Computed values

r²SCAN50 gives stannite Ag2ZnSnTe4 a theoretical minimum direct energy gap of 2.463 eV.
DFT-PBEsol predicts that BaAu2O4 (I4_1/a, No. 88) (under uniaxial strain of +2.4% in the [001] direction, other dimensions fixed) (remark: without LO-TO splitting) has a highest phonon wavenumber at q = 0 (without LO–TO splitting) of 596 1/cm.
DFT-PBEsol predicts that CsNa2As (R3m) has an elastic modulus C13 of 2.24 GPa, an elastic modulus C33 of 21.76 GPa, an elastic modulus C44 of 2.31 GPa and a Poisson's ratio (Hill) of 0.280.
AM05 predicts that Ni3In (Pm-3m, No. 221) (under uniaxial strain of +2.4% in the [001] direction, other dimensions fixed) has a DOS within ~0.2 eV of EF of 1.101 states/eV per atom, an average band velocity magnitude at EF of 2.197 10⁵ m/s, a spin polarization near the Fermi level of -48.76 % and a highest spin moment of any atom of 0.258 μB.
PET-OMAD-S (machine-learned potential) gives KGaSe3 (Cmc2_1, No. 36) a mean atomic volume of 26.8 Å³ per atom.
DFT-PBEsol gives Mn3FeAl4 (P4/mmm, No. 123) ((110) in-plane biaxial strain of +3%) a magnetization M of 0.80 μ_B/atom.
DFT-PBEsol gives MgIrP (P-6m2, No. 187) (remark: without LO-TO splitting) a highest phonon wavenumber at q = 0 (without LO–TO splitting) of 415 1/cm.
hybrid DFT (HSE06) predicts that ZrIrCuZn (I-4m2) has a theoretical electronic band gap of 0.00 eV.
hybrid DFT (HSE06) gives La3AuAl3Si2 (P-62m, No. 189) a frequency of the lowest Γ-point optical mode (negative values denote imaginary frequencies) of 56.48 1/cm.
v2-sregTM predicts that L12 CrPt3 (Pm-3m, No. 221) ((110) in-plane biaxial strain of +2.25%) has a magnetization M of 0.70 μ_B/atom. Experimentally, CrPt3 (Pm-3m) has a net moment of 0.63 μB/atom (from the magnetisation, on an annealed alloy).
DFT-PBEsol predicts that Sr2TlInCl6 (R3, No. 146) has a formation energy from the elements of -1.86 eV per atom.
DFT (r2SCAN) predicts that Y2RuNiZn (Imm2, No. 44) ((001) in-plane biaxial strain of -1%) has a lattice parameter along the a axis of 4.072 Å, a cell parameter along the b axis of 8.179 Å, a lattice constant c of 5.668 Å, a theoretical density of 7.089 g/cm³, a mean NN distance of 2.646 Å and a shortest Zn–X distance (X in the first shell) of 2.525 Å.
DFT-PBEsol gives Ni2AuSn (Fm-3m) a mean atomic volume of 14.2 Å³ per atom.
PET-MAD-S 1.6 (machine-learned potential) predicts that BeHF (I2_12_12_1, No. 24) ((100) in-plane biaxial strain of -3%) has an E_strain of 4.107 meV per atom and a mean biaxial stress (tension positive) of -2.184 GPa.
hybrid DFT (HSE06) predicts that Si3C2 (Cm) has a mean atomic volume of 11.7 Å³ per atom.
DFT (LDA) predicts that Cd2ZrO4 (Imma, No. 74) has a hole conductivity effective mass (directional harmonic mean) of 1.437 mₑ.